First-principles data

When orthorhombic BaPbSn$_2$O$_6$ [Pmm2, orthorhombic] (-1% biaxial strain in the (100) plane) is calculated with GGA-PBE, the unit-cell parameter a is 4.203 Å, the unit-cell parameter b is 8.245 Å, the unit-cell parameter c is 4.134 Å, the mass density is 7.859 g/cm3, the mean NN distance is 2.198 Å and the shortest Ba nearest-neighbour distance is 2.889 Å.
We ran GGA-PBEsol on rhombohedral ordered InGa$_{0.5}$Al$_{0.5}$O$_3$ [R3, rhombohedral] (-1% uniaxial strain along [0001]) and found that its unit-cell parameter a is 5.212 Å, its unit-cell parameter c is 13.44 Å, its mass density is 6.653 g/cm3, its mean NN distance is 1.955 Å, its shortest Al nearest-neighbour distance is 1.891 Å and its longest center-to-vertex distance in the Al coordination polyhedron is 1.987 Å.
When orthorhombic MgZn$_5$O$_6$ [C222, orthorhombic] is calculated with GGA-PBEsol, the unit-cell parameter a is 4.558 Å, the unit-cell parameter b is 13.68 Å, the unit-cell parameter c is 4.559 Å, the mass density is 5.225 g/cm3, the mean NN distance is 1.971 Å and the shortest Mg nearest-neighbour distance is 1.966 Å.
We ran rev-vdW-DF2 on trigonal PbGe$_2$C [P3m1, trigonal] (at 0.5 GPa) and found that its unit-cell parameter a is 3.243 Å, its unit-cell parameter c is 8.554 Å, its mass density is 7.769 g/cm3, its mean NN distance is 2.244 Å, its shortest C nearest-neighbour distance is 1.958 Å and its longest center-to-vertex distance in the C coordination polyhedron is 1.958 Å.
When orthorhombic Ag$_2$CuSn [Pmm2, orthorhombic] (+0.5% uniaxial strain along [001]) is calculated with r²SCAN, the unit-cell parameter a is 4.616 Å, the unit-cell parameter b is 5.995 Å, the unit-cell parameter c is 5.020 Å, the mass density is 9.516 g/cm3, the mean NN distance is 2.841 Å and the shortest Cu nearest-neighbour distance is 2.833 Å.
When orthorhombic FePtPdNi [Pmmm, orthorhombic] (+2.4% biaxial strain in the (010) plane) is calculated with GGA-PBE, the unit-cell parameter a is 3.755 Å, the unit-cell parameter b is 3.739 Å, the unit-cell parameter c is 3.964 Å, the mass density is 12.41 g/cm3, the mean NN distance is 2.650 Å and the shortest Pt nearest-neighbour distance is 2.650 Å.
We ran GGA-PBE on hexagonal TaSiC$_2$ [P6$_3$mc, hexagonal] and found that its unit-cell parameter a is 3.216 Å, its unit-cell parameter c is 11.14 Å, its mass density is 7.758 g/cm3 and its mean NN distance is 1.972 Å.
When rhombohedral ordered InP$_{0.5}$Sb$_{0.5}$ [R3m, rhombohedral] (at 8 GPa) is calculated with GGA-PBEsol, the unit-cell parameter a is 4.193 Å, the unit-cell parameter c is 20.77 Å, the mass density is 6.023 g/cm3, the mean NN distance is 2.520 Å, the shortest In nearest-neighbour distance is 2.455 Å and the longest center-to-vertex distance in the In coordination polyhedron is 2.698 Å.
We ran GGA-PBEsol on Ni3Sn2Sb2 [C2/m] (+2% biaxial strain in the (100) plane) and found that its unit-cell parameter a is 11.94 Å, its unit-cell parameter b is 4.099 Å, its unit-cell parameter c is 5.416 Å, its mass density is 8.603 g/cm3, its mean NN distance is 2.600 Å and its shortest Sb nearest-neighbour distance is 2.637 Å.
We ran r²SCAN on rhombohedral ordered K$_{0.5}$Li$_{0.5}$NbO$_3$ [R3m, rhombohedral] (+1.6% biaxial strain in the (0001) plane) and found that its unit-cell parameter a is 5.849 Å, its mass density is 3.408 g/cm3, its mean NN distance is 1.933 Å, its shortest O nearest-neighbour distance is 1.798 Å, its longest center-to-vertex distance in the O coordination polyhedron is 1.844 Å and its perpendicular strain ε$_⊥$ along the (0001) normal is -0.447 %.
When orthorhombic ordered Sc$_{0.4}$In$_{0.2}$Al$_{0.4}$N [Immm, orthorhombic] (at 3 GPa) is calculated with GGA-PBEsol, the unit-cell parameter a is 3.076 Å, the unit-cell parameter b is 4.400 Å, the unit-cell parameter c is 15.28 Å, the mass density is 5.282 g/cm3, the mean NN distance is 2.110 Å and the shortest N nearest-neighbour distance is 2.066 Å.
When CsLaNb2O7 [P4/mmm] is calculated with GGA-PBE, the unit-cell parameter a is 3.926 Å, the unit-cell parameter c is 11.49 Å, the mass density is 5.339 g/cm3, the mean NN distance is 2.126 Å, the shortest O nearest-neighbour distance is 1.786 Å and the longest center-to-vertex distance in the O coordination polyhedron is 2.270 Å. As measured, it has a = 3.908, c = 11.16 Å (296 K, diffraction).
We ran GGA-PBEsol on hexagonal YSc [P$\bar{6}$m2, hexagonal] (+1.2% biaxial strain in the (0001) plane) and found that its unit-cell parameter a is 3.487 Å, its unit-cell parameter c is 5.291 Å, its mass density is 3.989 g/cm3, its mean NN distance is 3.324 Å, its shortest Y nearest-neighbour distance is 3.324 Å and its longest center-to-vertex distance in the Y coordination polyhedron is 3.487 Å.
When monoclinic ordered RuGe$_{0.5}$Si$_{0.5}$ [P2$_1$, monoclinic] (at 3 GPa) is calculated with GGA-PBEsol, the unit-cell parameter a is 4.734 Å, the unit-cell parameter b is 4.741 Å, the unit-cell parameter c is 4.748 Å, the mass density is 9.438 g/cm3, the mean NN distance is 2.407 Å and the shortest Si nearest-neighbour distance is 2.389 Å.
We ran GGA-PBE on tetragonal MnFeNi$_6$ [P4/mmm, tetragonal] (-0.75% biaxial strain in the (001) plane) and found that its unit-cell parameter a is 3.532 Å, its unit-cell parameter c is 7.167 Å, its mass density is 8.596 g/cm3, its mean NN distance is 2.496 Å, its shortest Ni nearest-neighbour distance is 2.495 Å and its longest center-to-vertex distance in the Ni coordination polyhedron is 2.537 Å.
We ran PBE+U on K2Ti4Mn2O13 [C2/m] and found that its unit-cell parameter a is 15.94 Å, its unit-cell parameter b is 3.821 Å, its unit-cell parameter c is 9.093 Å and its ∠(a, c) of the conventional cell is 101.1 °.
When orthorhombic Co$_5$Pd$_3$Ga$_2$Ge$_2$ [Pmm2, orthorhombic] (at 4.5 GPa) is calculated with GGA-PBE, the unit-cell parameter a is 4.083 Å, the unit-cell parameter b is 5.206 Å, the unit-cell parameter c is 7.230 Å, the mass density is 9.711 g/cm3, the mean NN distance is 2.396 Å and the first-shell ⟨d⟩ at the Ga site is 2.536 Å.
We ran GGA-PBE on orthorhombic SnSi$_2$O$_6$ [C222, orthorhombic] (at 7.5 GPa) and found that its unit-cell parameter a is 5.174 Å, its unit-cell parameter b is 8.839 Å, its unit-cell parameter c is 5.895 Å, its mass density is 3.337 g/cm3, its mean NN distance is 1.642 Å and its shortest Sn nearest-neighbour distance is 1.931 Å.
We ran GGA-PBEsol on rhombohedral Al$_2$NP [R3m, rhombohedral] (-1.2% biaxial strain in the (0001) plane) and found that its unit-cell parameter a is 3.404 Å, its unit-cell parameter c is 17.55 Å, its mass density is 2.799 g/cm3, its mean NN distance is 2.020 Å, its shortest P nearest-neighbour distance is 2.244 Å and its longest center-to-vertex distance in the P coordination polyhedron is 2.345 Å.
When stannite-type Cu$_2$ZnGeTe$_4$ (at 4 GPa) is calculated with GGA-PBEsol, the unit-cell parameter a is 5.877 Å, the unit-cell parameter c is 11.65 Å, the mass density is 6.402 g/cm3 and the mean NN distance is 2.511 Å. Experiment gives Cu2ZnGeTe4 (I-42m) at ambient pressure a = 5.954 Å (reported as stannite, Cu/Zn disorder likely, X-ray diffraction). Experiment gives Cu2ZnGeTe4 (stannite, I-42m) at ambient pressure a density of 6.067 g/cm³ (300 K, X-ray).
When KMgFeF6 [Imma] is calculated with PBE+U, the unit-cell parameter a is 7.233 Å, the unit-cell parameter b is 7.446 Å and the unit-cell parameter c is 10.45 Å.
When monoclinic YSc$_2$N$_3$ [C2/m, monoclinic] (+0.5% biaxial strain in the (001) plane) is calculated with GGA-PBE, the unit-cell parameter a is 5.728 Å, the unit-cell parameter b is 9.924 Å, the unit-cell parameter c is 5.685 Å, the mass density is 4.818 g/cm3, the mean NN distance is 2.292 Å and the shortest Y nearest-neighbour distance is 2.383 Å.
We ran GGA-PBE on TiCoAl2 [I4/mmm] and found that its unit-cell parameter a is 4.404 Å, its unit-cell parameter c is 5.748 Å, its mass density is 4.790 g/cm3 and its mean NN distance is 2.629 Å.
We ran GGA-PBEsol on Sc3In2N5 [R-3m] (-1.5% biaxial strain in the (0001) plane) and found that its unit-cell parameter a is 3.185 Å, its unit-cell parameter c is 39.23 Å, its mass density is 6.279 g/cm3, its mean NN distance is 2.238 Å, its shortest In nearest-neighbour distance is 2.298 Å and its longest center-to-vertex distance in the In coordination polyhedron is 2.299 Å.